Calculated properties

Mg2Zn3S5 (I4/mmm) | TASK | calculated band gap: 1.34 eV
Mg1 Te2 Zn1 (Pmc21, No. 26), +1.2% biaxial strain in the (100) plane | vdW-DF-C09 | calculated band gap: 1.61 eV
ThCr2Si2-type SrCo2Si2 | SOGGA | calculated band gap: 0.00 eV
magnesium germanium nitride (MgGeN2) (R-3m, No. 166), -1% biaxial strain in the (10-10) plane | r²SCANh | calculated band gap: 3.81 eV [experiment: MgGeN2 (Pna21): band gap 4.28 eV (film, optical transmittance)]
lead chloride (PbCl2) (P21/m, No. 11), +0.5% biaxial strain in the (100) plane | DFT-r2SCAN | calculated band gap: 3.83 eV [experiment: PbCl2 (Pnma): band gap 4.86 eV (probably a direct gap, at an unstated temperature, from optical spectra, on microcrystals embedded in NaCl)]
tetragonal lanthanum vanadate (I41/amd, No. 141) | vdW-DF2 | calculated band gap: 2.78 eV [experiment: LaVO4 (monoclinic monazite, P21/c): band gap 3.5 eV (powder)]
Ga3 In1 Se3 Te1 (Cm, No. 8) | r²SCAN+rVV10 | calculated band gap: 0.89 eV
Cd1 O8 Si2 Zn3 (R-3m, No. 166) | DFT-HSE06 | calculated band gap: 3.92 eV
Al1 Bi3 Ga3 In1 Sb2 (P1, No. 1) | DFT-HSE06 | calculated band gap: 0.00 eV
N4 Nb1 Ru1 V2 (P3m1, No. 156) | DFT-HSE06 | calculated band gap: 0.00 eV
Au1 Ni5 (P4/mmm, No. 123) | optB88-vdW | calculated band gap: 0.00 eV
In2Ga2AlAs5 (I-4m2) | DFT-PBEsol | calculated band gap: 0.24 eV